First-principles data

Mo5Se8Te2 (Cm), sheet, 1 layer
functional: r²SCAN+D3(BJ)
E_vac − E_CBM: 3.91 eV

Si8Ta2TiZr (C2), Nb replacing Ta (Nb_Ta), site fraction 1/6
functional: DFT (r2SCAN)
density of states N(E) averaged over approximately E_F ± 0.4 eV: 0.388 states/eV per atom

GdPt2Si2 (P4/nmm), (100) surface plane, 6.3 Å thick film
functional: HSEsol
calculated bandgap energy: 0.00 eV

AuInPd4 (C2/m), (100) surface plane, 4.2 Å thick film
functional: HISS
remark: doubtful: it includes the strain energy of another functional's geometry
E_surf: 1.36 J m-2

mercury(II) bromide (P-3m1), 2D slab, thickness of 4 layers
functional: HSE06+D3
average nearest-neighbour interatomic distance: 2.826 Å
out-of-plane distance between the outermost atoms: 22.05 Å
average layer-to-layer distance: 6.308 Å

orthorhombic-I zirconium dioxide (Pbca), (010) surface plane, 10.0 Å thick film
functional: hybrid DFT (HSE06)
calculated lowest direct bandgap: 5.237 eV
expt.: bulk ZrO2 (monoclinic, P21/c): smallest direct gap = 5.3 eV (electron energy loss spectroscopy)

C3N3Si2Ti8 (P-3m1)
functional: MACE-MPA-0 (machine-learned potential)
elastic modulus C44: 163.6 GPa
Poisson's ratio (Hill): 0.217

As4CdIn4Se (R3m), (11-20) surface plane, 6.5 Å thick film
functional: DFT-PBEsol
calculated bandgap energy: 0.52 eV

CdLi2Se3SiTe (Cm)
functional: hybrid DFT (HSE06)
E_form: -0.86 eV/atom

MgNiSi3 (C2/m), Fe replacing Ni (Fe_Ni), site fraction 1/10
functional: hybrid DFT (HSE06)
density of states N(E) averaged over approximately E_F ± 0.4 eV: 0.203 states/eV per atom

Br6Li2Th (P-31m)
functional: rVV10
incompressibility: 17 GPa

cadmium tin arsenide (P-4m2)
functional: DFT (r2SCAN)
unit cell dimension a: 4.276 Å
lattice constant c: 6.205 Å
density: 5.577 g/cm³
average nearest-neighbour interatomic distance: 2.639 Å
average distance from As to its 4 nearest neighbors: 2.641 Å
expt.: CdSnAs2 (chalcopyrite, I-42d): density = 5.716 g/cm³ (X-ray)

AgAl2Ti (I-4m2)
functional: DFT-PBEsol
density of states N(E) averaged over approximately E_F ± 0.4 eV: 0.792 states/eV per atom

Ga2In2SSe3 (P3m1)
functional: rVV10
elastic modulus C33: 40.39 GPa
elastic modulus C44: 8.02 GPa
Poisson's ratio (Hill): 0.282

auricupride (AuCu3), (311) surface plane, 5.6 Å thick film
functional: vdW-DF3-opt2
remark: doubtful: it includes the strain energy of another functional's geometry
E_surf: 1.70 J m-2

SeTe2Y3 (I4/mmm)
functional: DFT (r2SCAN)
density of states N(E) averaged over approximately E_F ± 0.2 eV: 0.485 states/eV per atom